DFT results

At the r²SCAN+rVV10 level, Pt2ScTe4I (#156) shows a volume of 28.3 Å³/atom.
At the r²SCANh level, RbZnP (P63/mmc) shows a volume of 26.1 Å³/atom.
According to r2SCAN, CaNi3Zn2 (#191) has a volume of 14.6 Å³/atom.
According to r2SCAN, CaMg2TeO6 (#146) has a volume of 11.4 Å³/atom.
At the r2SCAN level, Ta3Mo2Rh3Si4 (#6) shows a volume of 14.6 Å³/atom.
According to r2SCAN, Zr4PtCd (#123) has a volume of 21.3 Å³/atom.
According to r²SCAN+rVV10, Zr2Ir2SbAs (P-4m2) has a volume of 20.0 Å³/atom.
According to PBEsol, rock-salt LaP (Fm-3m) has a volume of 26.7 Å³/atom. Experimentally, LaP (Fm-3m) has a volume of 27.34 Å³/atom (diffraction).
According to r2SCAN, KSnP (#156) has a volume of 29.8 Å³/atom.
According to r2SCAN, Cs2Sn2Ge2O7 (#164) has a volume of 19.5 Å³/atom.
At the r²SCAN+rVV10 level, YHTe (#187) shows a volume of 19.4 Å³/atom.
According to r2SCAN, Tl4OBr2 (#139) has a volume of 34.4 Å³/atom.
According to r2SCAN, MnNiAl2 (#123) has a volume of 12.7 Å³/atom.
According to PBEsol, RaAu (#221) has a volume of 32.4 Å³/atom.
According to r²SCAN+D4, BiCl (#12) has a volume of 32.0 Å³/atom.
According to r2SCAN, LiAg2AlF6 (#225) has a volume of 11.1 Å³/atom.
At the r2SCAN level, LiVMoO6 (#146) shows a volume of 11.0 Å³/atom.
At the r²SCAN+rVV10 level, Na3PS4 (#31) shows a volume of 25.4 Å³/atom. Measurements on Na3PS4 (P-421c) find a volume of 21.44 Å³/atom (300 K, diffraction).
According to r2SCAN, CuAuS (#67) has a volume of 20.8 Å³/atom.
At the HSE06+D3 level, ZrSe2 (#164) shows a volume of 23.8 Å³/atom.
According to r2SCAN, CuSe (F-43m) has a volume of 20.1 Å³/atom. When CuSe (P63/mmc) is measured, the volume is 19.31 Å³/atom (diffraction).
According to r2SCAN, ordered LaNiAs0.5P0.5 (#187) has a volume of 19.9 Å³/atom.
According to r2SCAN, Ba2AgF7 (C2/m) has a volume of 16.8 Å³/atom.
At the r2SCAN level, La2BeSi3 (#187) shows a volume of 20.9 Å³/atom.
At the r²SCAN+U level, KCoO2 (P63/mmc) shows a volume of 11.0 Å³/atom. In the lab, KCoO2 (P4/nmm) shows a volume of 14.36 Å³/atom (diffraction).
At the r2SCAN level, MgMn3N (Pm-3m) shows a volume of 13.0 Å³/atom.
According to r2SCAN, SrSi2B2O8 (#147) has a volume of 11.4 Å³/atom. Measurements on SrSi2B2O8 (Pnma) find a volume of 11.08 Å³/atom (diffraction).
According to r2SCAN, Na3Pd4P (#123) has a volume of 23.4 Å³/atom.
At the HSE06+D3 level, double perovskite Ba2ScTaO6 (#225) shows a volume of 13.6 Å³/atom.
At the r2SCAN level, PdPt2Si6 (I4/mmm) shows a volume of 15.9 Å³/atom.
According to r2SCAN, Na2Ta2O5F2 (#109) has a volume of 13.1 Å³/atom.
According to vdW-DF3-opt2, 1T-TaSe2 has a volume of 21.6 Å³/atom. Experimentally, TaSe2 (P63/mmc) has a volume of 21.75 Å³/atom (diffraction).